Computed values

GGA-PBEsol predicts that Li2TaNbO6 (space group R-3) (-1% [1-100] uniaxial strain) has an atomic volume of 11 Å³ per atom.
PET-OMAD-S (machine-learned potential) gives Zr3Si5C8 (space group P-4) an atomic volume of 12 Å³ per atom.
GGA-PBEsol predicts that InAlO3 (space group R32) (-1.5% [1-100] uniaxial strain) has an atomic volume of 11 Å³ per atom.
PET-OMat-S (machine-learned potential) predicts that AuAg3In3Ga (space group Amm2) (-3% biaxial strain parallel to (010)) has an atomic volume of 20 Å³ per atom.
GGA-PBEsol predicts that MgCdF4 (space group Cmmm) (+3% biaxial strain in the (010) plane) has an atomic volume of 14 Å³ per atom.
AM05 predicts that Pb2NbSnO6 (space group P4/mmm) has an atomic volume of 14 Å³ per atom.
GGA-PBEsol gives Zr2AsO (space group R-3m) (under an applied pressure of 7.5 GPa) an atomic volume of 15 Å³ per atom.
rVV10 predicts that WMoTeSe3 (space group P1) (+2% [001] uniaxial strain) (remark: doubtful: it relaxed to a cell whose proportions differ from the given one's by over 8%) has an atomic volume of 23 Å³ per atom.
GGA-PBEsol predicts that KNiPS4 (space group P4_2/mnm) has an atomic volume of 26 Å³ per atom.
MEAM (force field) predicts that L12-ordered Fe3Pt (-1.2% biaxial strain parallel to (001)) has an atomic volume of 13 Å³ per atom. Experiment gives unstrained Fe3Pt (Pm-3m) a volume of 14.49 Å³/atom (diffraction).
GGA-PBE predicts that SrLa2SnO6 (space group R32) has an atomic volume of 18 Å³ per atom.
GGA-PBEsol gives NbWAl10 (space group P312) (+1.5% biaxial strain in the (0001) plane) an atomic volume of 16 Å³ per atom.
GGA-PBE gives MgH4As2O8 (space group P-1) an atomic volume of 12 Å³ per atom.
MACE-MPA-0 (machine-learned potential) gives IrCo3GeSi3 (space group R3) (under an applied pressure of 7.5 GPa) an atomic volume of 12 Å³ per atom.
MACE-MPA-0 (machine-learned potential) predicts that Sn3Pb3Si2 (space group P3m1) (+2% [1-100] uniaxial strain) has an atomic volume of 34 Å³ per atom.
GGA-PBE predicts that ilmenite lithium metaniobate has an atomic volume of 12 Å³ per atom. Measurements on LiNbO3 (R-3) find a volume of 11.26 Å³/atom (diffraction).